Computed values

β-TaON was studied in r2SCAN, where its enthalpy of formation equals -2.18 eV atom⁻¹.
LiAl(CO3)2 (R-3) was studied in HSE06, where its enthalpy of formation equals -2.01 eV atom⁻¹.
ZnZrN2 (P21/c) was studied in PBE, where its enthalpy of formation equals -0.84 eV atom⁻¹.
CoFeF6 (P4/mmm) was studied in r2SCAN+U, where its enthalpy of formation equals -2.37 eV atom⁻¹.
NiMnCr2O6 (R3) was studied in r2SCAN, where its enthalpy of formation equals -2.07 eV atom⁻¹.
LiUSbO6 (R3) was studied in r2SCAN, where its enthalpy of formation equals -2.42 eV atom⁻¹.
Pd3Sn2 (Pnma) was studied in PBE, where its enthalpy of formation equals -0.51 eV atom⁻¹.
Ag3Sb (Pm-3m) was studied in r2SCAN, where its enthalpy of formation equals 0.05 eV atom⁻¹. In experiments on Ag3Sb (Pmm2), the formation enthalpy is -0.5199 kJ/mol (powder, EMF).
LaI3 (Pmmn) was studied in r2SCAN, where its enthalpy of formation equals -1.76 eV atom⁻¹. Experimentally, LaI3 (Cmcm) has a formation enthalpy of -699 kJ/mol (298 K).
Gd6Mg2Zn (P-62m) was studied in PBE, where its enthalpy of formation equals -0.06 eV atom⁻¹.
Within r2SCAN+rVV10, CaC4 (R-3m) is found to have an enthalpy of formation of -0.07 eV atom⁻¹.
Within r2SCAN+D3, KBi2CuS4 (Cmc2_1) is found to have an enthalpy of formation of -0.66 eV atom⁻¹.
Within r2SCAN, SrAlF5 (P2_12_12_1) is found to have an enthalpy of formation of -4.05 eV atom⁻¹.
Tl2OsO2Cl4 (I4/mmm) was studied in r2SCAN+rVV10, where its enthalpy of formation equals -1.03 eV atom⁻¹.
Within r2SCAN+D4, PSF3 (P-3m1) is found to have an enthalpy of formation of -2.11 eV atom⁻¹.
Within r2SCANh, MgSnP2 (Cmmm) is found to have an enthalpy of formation of -0.36 eV atom⁻¹.
Within HSE06, TiSiO4 (Imm2) is found to have an enthalpy of formation of -3.03 eV atom⁻¹.
Within r2SCAN, ScNbN2 (P6_3/mmc) is found to have an enthalpy of formation of -1.87 eV atom⁻¹.
SrAlBO4 (P2_1/c) was studied in r2SCAN, where its enthalpy of formation equals -3.08 eV atom⁻¹.
Within rev-vdW-DF2, SnS (P4/nmm) is found to have an enthalpy of formation of -0.41 eV atom⁻¹. In the lab, SnS (Pnma) shows a formation enthalpy of -100 kJ/mol (298 K).
Li3V2O5 (C2/m) was studied in r2SCAN+U, where its enthalpy of formation equals -2.46 eV atom⁻¹.
Within r2SCAN+U, MnFeGaO4 (Cm) is found to have an enthalpy of formation of -1.94 eV atom⁻¹.
Within r2SCAN+U, PbNi2F6 (Fm-3m) is found to have an enthalpy of formation of -2.34 eV atom⁻¹.
VMnB2 (Cc) was studied in r2SCAN, where its enthalpy of formation equals -0.63 eV atom⁻¹.
Within HSE06+D3, Cu3TiTe2 (R-3m) is found to have an enthalpy of formation of -0.18 eV atom⁻¹.
KPbO(BO3) (Pnma) was studied in r2SCAN, where its enthalpy of formation equals -1.81 eV atom⁻¹.
Within r2SCAN0, LiB3O5 (P1) is found to have an enthalpy of formation of -2.57 eV atom⁻¹. Experimentally, LiB3O5 (Pna21) has a formation enthalpy of -2.683 eV/atom (polycrystal, 298 K, solution calorimetry).
Within r2SCAN, TiIr2Si2 (P-3m1) is found to have an enthalpy of formation of -0.71 eV atom⁻¹.
AuCrS2 (R-3m) was studied in PBE, where its enthalpy of formation equals -0.53 eV atom⁻¹.
Within PBEsol, NaRe2O6 (P4/mmm) is found to have an enthalpy of formation of -1.78 eV atom⁻¹.
MoSBr (F-43m) was studied in r2SCAN+rVV10, where its enthalpy of formation equals -0.93 eV atom⁻¹.
LiCaC2N (P1) was studied in r2SCAN, where its enthalpy of formation equals -0.48 eV atom⁻¹.